Calculated properties

NiSb3 (Im-3), (211) facet, a half-occupied layer of Sb termination above Ni2Sb4, Sb, 2 Sb and Ni2Sb2 / r²SCAN / workfunction: 4.53 eV
hP12-WB2, (0001) facet, 2 B termination above W / r²SCAN / workfunction: 6.37 eV
Sc2Mn3Ru (C2/m), (001) surface, ending in 3 Mn over Sc / r²SCAN / workfunction: 4.58 eV
Ba3Lu2O7 (I4/mmm), (105) facet, BaLu2O2 termination above Ba / r²SCAN / workfunction: 3.94 eV
Y3Mg3Ir2Pt (P-62m), (11-20) facet, Mg termination above 2 Y / r²SCAN / workfunction: 3.03 eV
LaAgIn2 (Cmcm), (110) facet, La termination above Ag / r²SCAN / workfunction: 2.63 eV
CrCoP (Pnma), (100) facet, a half-occupied layer of Cr termination above Cr, Co and P / r²SCAN / workfunction: 3.76 eV
CePt4In (F-43m), (100) surface, ending in half a plane of Ce over 2 Pt / r²SCAN / workfunction: 3.50 eV
Ti4ON3 (Pm-3m), (210) facet, Ti2ON termination above Ti2N2 / r²SCAN / workfunction: 2.54 eV
MgNi2Sn2 (Pmmn), (001) facet, a half-occupied layer of Ni termination above Sn / r²SCAN / workfunction: 4.47 eV
FeSi64 (P-43m), (100) facet, 7 Si (out of 8 Si) termination above FeSi8 / r²SCAN / workfunction: 4.71 eV
Sr2InAl3 (Cm), (20-1) surface, ending in Sr over Al and In / r²SCAN / workfunction: 2.82 eV
Fe3Co4Ge2 (P-3m1), (0001) facet, a half-occupied layer of Ge termination above Co and Fe / r²SCAN / workfunction: 4.73 eV
SnMo6Se8 Chevrel phase, (10-11) facet, Sn termination above Se / r²SCAN / workfunction: 4.20 eV
Al3TiN4 (Pm-3m), (110) facet, a half-occupied layer of Al2N2 termination above AlTiN2 / r²SCAN / workfunction: 2.99 eV
Ho2Au2Sn (P42/mnm), (100) facet, a half-occupied layer of Sn termination above 2 Au / r²SCAN / workfunction: 4.23 eV
FeRh4Si2 (R-3m), (01-12) facet, 2 Rh termination above 2 Si / r²SCAN / workfunction: 4.62 eV
CaScIrO6 (P-31c), (0001) surface, ending in 3 O over ScIr / r²SCAN / workfunction: 7.66 eV
LaZn2 (Imma), (101) facet, a half-occupied layer of Zn termination above La / r²SCAN / workfunction: 3.49 eV
ZnCr3(SO4)6 (R3), (01-12) facet, a half-occupied layer of O termination above O / r²SCAN / workfunction: 7.99 eV
Cu2CdSnTe2S2 (Fmm2), (010) facet, Cu2Te2 termination above CdSnS2 / r2SCAN+rVV10 / workfunction: 5.34 eV
BaSrAuGe2Si (Fmmm), (111) facet, AuGe termination above BaSr / r²SCAN / workfunction: 3.04 eV
B20 FeGe (P213), (111) surface, ending in half a plane of Fe over Ge / r²SCAN / workfunction: 4.45 eV
Sc3RuGa2 (P4/mmm), (101) facet, ScGa termination above ScRu / r²SCAN / workfunction: 3.43 eV
TaWIr6 (P-6m2), (0001) facet, TaIr3 termination above WIr3 / r²SCAN / workfunction: 5.37 eV
SrCaPt (Pnma), (100) surface, ending in Sr over Ca / r²SCAN / workfunction: 2.69 eV
B2 NiAl (Pm-3m), (100) surface, ending in half a plane of Ni over Al / r²SCAN / workfunction: 4.51 eV [expt.: NiAl (CsCl structure (B2), Pm-3m): work function 4.81 eV ((110) face, photoemission low-energy cutoff)]
Fe3NiAl4 (P4/mmm), (100) facet, a half-occupied layer of Al termination above Fe3Ni / r²SCAN / workfunction: 4.13 eV
ordered TiCoIrGa0.5Al0.5 (P-4m2), (101) facet, a half-occupied layer of Co termination above 2 Ti / r²SCAN / workfunction: 3.69 eV
Ba15SrCa4 (P4/mmm), (115) surface, ending in Ba15SrCa4 over Ba15SrCa4 / r²SCAN / workfunction: 2.50 eV
Nb5Si3B (P63/mcm), (10-11) facet, NbSi termination above NbSi and NbSi / r²SCAN / workfunction: 3.94 eV
PtGaO2 (R-3m), (10-11) facet, a half-occupied layer of Ga termination above O / r²SCAN / workfunction: 4.99 eV